DFT results

tetragonal TiAlC2 [P4/mmm, tetragonal] was studied in DFT (LDA), where its formation energy equals -0.1 eV per atom. Cu7Co [Pmmm] was studied in DFT-PBE, where its ρ_calc equals 8.824 g/cm3, its nearest-neighbor distance averaged over all atoms equals 2.531 Å, its lattice parameter along the a axis equals 2.536 Å, its unit-cell parameter b equals 3.651 Å, its lattice parameter c equals 10.24 Å and its Cu-site bond length averaged over the 12 nearest neighbours equals 2.561 Å. An atomically thin sheet of SnO (isotropic in-plane strain of +1.6%) was studied in HSE06@PBE, where its electron affinity χ equals 2.8 eV. orthorhombic ordered W0.5Mo0.5O3 [Imma, orthorhombic] (sheared by +3.6% between the [010] and [001] axes) was studied in DFT (r2SCAN), where its nearest-neighbor distance averaged over all atoms equals 1.811 Å, its shortest bond length from Mo to its first coordination sphere equals 1.719 Å and its maximum distance from Mo to its first-shell neighbors equals 1.898 Å. trigonal In2GaP2As [P3m1, trigonal] was studied in DFT-PBEsol, where its lattice parameter along the a axis equals 4.106 Å, its lattice parameter c equals 10.06 Å, its ρ_calc equals 4.928 g/cm3 and its nearest-neighbor distance averaged over all atoms equals 2.465 Å. monoclinic ZrSiC2 [Cm, monoclinic] (uniaxial [001] strain of -3%) was studied in PET-MAD-S 1.6 (machine-learned potential), where its atomic volume equals 12 Å3/atom. Within DFT (LDA), monoclinic PtSSe [C2, monoclinic] (remark: doubtful: it includes the strain energy of another functional's geometry) is found to have an energy relative to the P3m1 ordering of 0.079 meV per atom. hcp Cr [P6_3/mmc, hexagonal] was studied in TPSS, where its atomic volume equals 12 Å3/atom. In experiments on Cr (Im-3m), the volume is 11.99 Å³/atom (diffraction). Within PET-OMat-S (machine-learned potential), tetragonal ScAg2 [I4/mmm, tetragonal] (uniaxially strained by +1.5% along [110], zero transverse strain) is found to have a lowest zone-centre optic mode frequency (negative when imaginary) of 109.5 cm⁻¹. monoclinic HfTiGe2O8 [Pm, monoclinic] (uniaxial [010] strain of +2.4%) was studied in DFT-PBEsol, where its maximum distance from O to its first-shell neighbors equals 2.417 Å. trigonal B6As5N [P31m, trigonal] was studied in DFT-PBE, where its m_e* equals 0.34 mₑ. Ti3NiSi4 [Pm] was studied in DFT-PBEsol, where its DOS within ~0.2 eV of E_F equals 0.484 states/eV per atom. trigonal Mg2HgSTe2 [P3m1, trigonal] was studied in PET-MAD-S 1.6 (machine-learned potential), where its elastic constant C44 equals 12.76 GPa, its Poisson's ratio ν_H in the Hill approximation equals 0.339, its isotropic aggregate V_P equals 3.562 km s⁻¹, its S-wave velocity of the polycrystalline material equals 1.759 km s⁻¹ and its elastic Debye temperature θ_D equals 188.1 K. Within GFN1-xTB (tight binding), trigonal ordered Si0.5Ge0.5 [P3m1, trigonal] (uniaxial [1-100] strain of -0.5%) (remark: without LO-TO splitting) is found to have a highest Γ-point phonon frequency of 387 cm⁻¹. In the lab, Si0.5Ge0.5 (diamond-type random alloy, Fd-3m) shows a highest zone-centre phonon of 490 cm⁻¹ (film, 300 K, Raman scattering). Within DFT-PBE, hexagonal CuO [P6_3mc, hexagonal] (remark: without LO-TO splitting) is found to have a highest Γ-point phonon frequency of 479 cm⁻¹. Experiment gives CuO (monoclinic tenorite, C2/c) a highest zone-centre phonon of 633.5 cm⁻¹ (powder, in situ Raman). Within PW91, TaN [P-62m] is found to have a DOS within ~0.2 eV of E_F of 0.098 states/eV per atom.